First-principles data

DFT-r2SCAN gives BaN2 (space group I4/mmm) a volume per atom of 19 Å3/atom. Measurements on BaN2 (C2/c) find a volume of 18.39 Å³/atom (295 K, diffraction).
DFT-HSE06 gives hafnium triiodide (space group #189) a volume per atom of 46 Å3/atom.
r²SCAN+U predicts that Fe3O4 (space group C2/c) has a volume per atom of 11 Å3/atom. Experimentally, Fe3O4 (Fd-3m) has a volume of 10.57 Å³/atom (diffraction).
DFT-r2SCAN predicts that P2BrCl7 (space group P21) has a volume per atom of 30 Å3/atom.
DFT-r2SCAN predicts that Cs3CrO4F (space group I4/mcm) has a volume per atom of 22 Å3/atom.
PBE+U gives La2NiO4 (space group Cmce) a volume per atom of 14 Å3/atom. In experiments on it, the volume is 13.47 Å³/atom (diffraction).
DFT-PBE gives Pt2HoGe (space group #62) a volume per atom of 18 Å3/atom.
DFT-r2SCAN predicts that ZnMnNdGe2 (space group #119) has a volume per atom of 19 Å3/atom.
DFT-r2SCAN gives CuTiAs (space group #129) a volume per atom of 14 Å3/atom.
DFT-r2SCAN gives MoHgLiO4 (space group #2) a volume per atom of 15 Å3/atom.
DFT-PBE predicts that La3BaPS4 (space group #36) has a volume per atom of 29 Å3/atom.
DFT-r2SCAN gives GaCo3Ge2 (space group #191) a volume per atom of 14 Å3/atom.
DFT-HSE06 predicts that CaPoF6 (space group Pmn21) has a volume per atom of 13 Å3/atom.
r²SCAN+U+rVV10 gives nickel hydroxide (space group #31) a volume per atom of 7 Å3/atom. In the lab, Ni(OH)2 (P-3m1) shows a volume of 7.80 Å³/atom (293 K, diffraction).
DFT-PBEsol gives Rb2DyCuSe3 (space group R-3m) a volume per atom of 28 Å3/atom.
DFT-r2SCAN predicts that VCrAlLiO7 (space group #5) has a volume per atom of 11 Å3/atom.
DFT-PBE gives Au2TmLi (space group #225) a volume per atom of 20 Å3/atom.
DFT-r2SCAN predicts that lithium aluminum disulfide (space group #154) has a volume per atom of 19 Å3/atom.
r²SCAN+rVV10 predicts that TiMn3O2N2 (space group #31) has a volume per atom of 12 Å3/atom.
DFT-r2SCAN predicts that ThCrS3 (space group #11) has a volume per atom of 21 Å3/atom.
DFT-r2SCAN predicts that LiGeBO4 (space group #82) has a volume per atom of 10 Å3/atom. Measurements on LiGeBO4 (I-4) find a volume of 9.99 Å³/atom (diffraction).
r²SCAN+rVV10 predicts that PtKCs (space group #194) has a volume per atom of 33 Å3/atom.
r²SCAN+U predicts that LaFeMoO6 (space group P3) has a volume per atom of 13 Å3/atom.
r²SCAN+rVV10 gives Ca3BN3 (space group #123) a volume per atom of 14 Å3/atom. In experiments on it, the volume is 14.78 Å³/atom (diffraction).
DFT-r2SCAN gives BiSr3I3 (space group #167) a volume per atom of 41 Å3/atom.
DFT-PBE gives cesium tellurite (space group #164) a volume per atom of 28 Å3/atom.
r²SCANh predicts that CuLi5Se3 (space group #44) has a volume per atom of 17 Å3/atom.
r²SCAN+rVV10 gives PdK2I5 (space group #124) a volume per atom of 41 Å3/atom.
r²SCAN+U gives Mn2HgO4 (space group #88) a volume per atom of 12 Å3/atom.
r²SCAN+rVV10 predicts that RbAsCl6 (space group #166) has a volume per atom of 27 Å3/atom.
r²SCAN+rVV10 gives KGeF3 (space group #166) a volume per atom of 18 Å3/atom.
r²SCAN+rVV10 predicts that CdBiO2Br (space group #63) has a volume per atom of 19 Å3/atom.